Formula	Space group	System	Method	Remark	Result	lab value
intermetallic Au5In	P2/m, No. 10	-	PET-OMat-S (machine-learned potential)	doubtful	V/N 18.6 A^3/atom	-
SeO3	Cmcm, No. 63	under 4 GPa	DFT (r2SCAN)	-	theoretical energy band gap 2.52 eV	-
In5Ga2AsSb6	R3m, No. 160	-	DFT (PBEsol)	-	V/N 32.0 A^3/atom	-
Co2FeAl	Fm-3m	+0.8% biaxial strain in the (110) plane	DFT (PBEsol)	-	density of states within about 0.2 eV of the Fermi energy 0.280 states/eV per atom; Fermi-surface average of vF 6.054 10⁵ m/s; spin polarisation near the Fermi level 52.55 %; maximum site-projected spin moment 2.701 Bohr magnetons; MCA energy (positive for easy-axis anisotropy) -0.006 meV/atom; MAE per unit volume (positive for easy-axis anisotropy) -0.085 MJ/m³	CoFe0.5Al0.5 (Pm-3m): ordered moment 2.68 μB (film, 10 nm, for Fe, 300 K, XMCD sum rules)
Na2IrF6 (sodium iridium fluoride)	P-31m, No. 162	under 10 GPa	hybrid DFT (HSE06)	-	net spin moment 0.11 μB per atom	-
LaPdSi2 (lanthanum palladium silicide)	Cmcm, No. 63	-	r2SCAN+SOC	-	density of states within about 0.2 eV of the Fermi energy 0.362 states/eV per atom	-
Cs2BeSi (cesium beryllium silicide)	Cmcm, No. 63	-	DFT (PBEsol)	-	orientationally averaged effective hole mass (harmonic average) 0.423 m0	-
scheelite LuNbO4	I41/a	-	DFT (r2SCAN)	-	V/N 11.9 A^3/atom	-
In2AlP2As	P3m1, No. 156	+1.6% (0001) biaxial strain, out-of-plane dimension fixed	PET-OMAD-S (machine-learned potential)	-	energy relative to the unstrained structure 5.918 meV/atom; ⟨σ∥⟩ (tension positive) 2.338 GPa	-
CsBi2NbSe6 (cesium bismuth niobium selenide)	C2/m, No. 12	-	mBEEF	-	theoretical minimum direct band gap 0.898 eV	-
AlNbF8 (aluminum niobium fluoride)	Amm2, No. 38	-	rev-vdW-DF2	-	E_onset (α = 10 μm⁻¹) 5.725 eV; reflectance (589 nm) 5.548 %; real part of the complex refractive index at 589 nm 1.616; k (589 nm) 0.000; real part of the complex refractive index at 193 nm 2.107; k (193 nm) 1.010	-
intermetallic CuAl8	I4/mmm, No. 139	at the lattice parameters of NbAl8	r2SCAN+D3(BJ)	-	density of states within about 0.2 eV of the Fermi energy 0.309 states/eV per atom	-
ZrCuF6	Fm-3m	on the lattice of ZrAuF6	DFT (r2SCAN)	doubtful: the average over energy may be far from the value at the Fermi level itself, and can even change the other way	density of states within about 0.2 eV of the Fermi energy 0.587 states/eV per atom	-
Mg6OsS6O2	I4/mmm, No. 139	-	PET-OMat-S (machine-learned potential)	-	elastic tensor component C44 36.84 GPa; Poisson's ratio (Voigt–Reuss–Hill average) 0.244; polycrystalline P-wave velocity 6.026 km/s; S-wave velocity of the polycrystalline material 3.506 km/s; Debye temperature from elastic wave velocities 449.6 K	-
SrMg2P2 (strontium magnesium phosphide)	I4/mmm, No. 139	-	LMBJ	-	conduction-band effective mass 0.33 m0	-
MgPt2Al	P4/mmm	+0.5% uniaxial strain along [001]	DFT (r2SCAN)	-	V/N 15.0 A^3/atom	-
CsRbH2Cl4	I422, No. 97	-	hybrid DFT (HSE06)	-	V/N 29.4 A^3/atom	-
MgCdZn2S4 (magnesium cadmium zinc sulfide)	I-42m, No. 121	+2.25% equibiaxial strain in (001)	hybrid DFT (HSE06)	-	lattice strain Δd/d0 of the (001) planes -2.870 %	-
intermetallic Sc5Ag4Al	P4/mmm, No. 123	-0.75% equibiaxial strain in (100)	DFT (PBEsol)	-	density of states within about 0.2 eV of the Fermi energy 0.775 states/eV per atom; energy relative to the unstrained structure 0.593 meV/atom; ⟨σ∥⟩ (tension positive) -0.645 GPa	-
C10H16N4O4	P21/c, No. 14	under 3 GPa	PET-OMat-S+D3(BJ) (machine-learned potential)	-	V/N 8.2 A^3/atom	C10H16N4O4 (P21/c) at ambient pressure: volume 9.21 Å³/atom (150 K, diffraction)
intermetallic CoPt5Zn4	P4/mmm, No. 123	-0.5% equibiaxial strain in (001)	SevenNet-0 (machine-learned potential)	-	V/N 14.5 A^3/atom	-
YAuSi (yttrium gold silicide)	P63/mmc, No. 194	at the lattice parameters of YCuSi	hybrid DFT (HSE06)	-	density of states within about 0.2 eV of the Fermi energy 0.346 states/eV per atom; Hill-averaged shear modulus GH 79.31 GPa; Young's modulus (Voigt–Reuss–Hill average) 203.6 GPa; elastic tensor component C11 326.5 GPa; elastic tensor component C12 136.2 GPa; elastic tensor component C13 103.3 GPa	-
kiddcreekite Cu6SnWS8	-	-	DFT (r2SCAN)	-	orientationally averaged effective hole mass (harmonic average) 0.505 m0	-
intermetallic Au7Co	Fm-3m, No. 225	-	DFT (r2SCAN)	not the ground state	mass density 17.54 g cm⁻³; mean distance to the closest neighbouring atom 2.887 Å; cell length a 8.166 Å; average distance from the Au site to its 12 nearest neighbors 2.887 Å	-
intermetallic RhCo3Ni2Ga6	I4/mmm, No. 139	at the lattice parameters of RhCo3Ni2Al6	mBEEF	doubtful	net spin moment 0.29 μB per atom	-
SrCaNi2Al6	Amm2	-	r2SCAN+rVV10	-	V/N 18.9 A^3/atom	-
Li2YScS4 (lithium yttrium scandium sulfide)	P2/m, No. 10	-	DFT (PBEsol)	-	theoretical energy band gap 1.50 eV	-
intermetallic Ta5Nb5Mn2	Pmmm, No. 47	-	optB88-vdW	doubtful: it includes the strain energy of another functional's geometry	formation energy -0.02 eV atom⁻¹	-
BaPd2AsSb	I4/mmm, No. 139	-	DFT (PBEsol)	-	density of states within about 0.2 eV of the Fermi energy 0.462 states/eV per atom	-
YNi2B2 (yttrium nickel boride)	Fddd, No. 70	-1% strain applied along the [001] axis	PET-MAD-S 1.6 (machine-learned potential)	doubtful: it relaxed to a cell whose proportions differ from the given one's by over 8%	V/N 12.3 A^3/atom	-
Fe3Ge	Pm-3m	-1% uniaxial strain along [001]	PBEsol+SOC	-	density of states within about 0.2 eV of the Fermi energy 0.774 states/eV per atom; maximum site-projected spin moment 2.143 Bohr magnetons; maximum absolute site-resolved orbital moment m_orb 0.057 Bohr magnetons	unstrained Fe3Ge (Pm-3m): ordered moment 2.2 μB (for Fe, by magnetisation measurements)
HgGa2S2Se2	P1, No. 1	-	DFT (PBEsol)	-	conduction-band effective mass 0.14 m0	-